Simulation summary

Formula & Space group & Case & Theory & Cell volume per atom [Å³/atom] & experimental value \\
\hline
cubic Mg$_{2}$Hf$_{6}$CN$_{7}$ & Fm$\bar{3}$m & - & r²SCAN & 11.4 & - \\
orthorhombic Sr$_{11}$Sb$_{10}$ & Immm & - & r2SCAN+rVV10 & 34.0 & Sr11Sb10 (I4/mmm): volume = 33.36 Å³/atom (130 K, diffraction) \\
trigonal SrZn$_{2}$N$_{2}$ & P$\bar{3}$m1 & - & r²SCAN & 13.4 & - \\
Sr2Te5Cl2 & Cmcm & - & rev-vdW-DF2 & 30.7 & - \\
Zn3BeSi2O8 & R3 & - & r²SCAN & 11.3 & - \\
monoclinic CsGaSBr$_{2}$ & C2/m & - & HSE06 & 39.5 & - \\
tetragonal CsZnTh$_{2}$SbTe$_{4}$ & I4/mcm & - & r²SCAN & 33.9 & - \\
orthorhombic Cs$_{2}$InSb$_{2}$ & Cmcm & - & r2SCAN+rVV10 & 44.7 & - \\
Be4B6O12Se & I-43m & - & r²SCAN & 8.1 & - \\
triclinic LiZnTiWO$_{6}$ & P$\bar{1}$ & - & r2SCAN+rVV10 & 10.3 & - \\
rhombohedral CoAl(BO$_{3}$)$_{2}$ & R32 & nonmagnetic calculation & r²SCAN & 7.9 & - \\
FeCo2Si6 & Cmcm & - & r²SCAN & 12.6 & - \\
hexagonal Ni$_{3}$Ge & P6$_{3}$/mmc & - & r²SCAN & 11.0 & - \\
monoclinic RbZn$_{2}$Sb$_{2}$ & C2/m & nonmagnetic calculation & r²SCAN & 29.8 & - \\
monoclinic Ta$_{3}$SeS$_{8}$ & P2$_{1}$/m & - & r2SCAN+D3 & 18.3 & - \\
orthorhombic CaHgSiS$_{4}$ & Ama2 & - & r2SCAN+rVV10 & 22.3 & - \\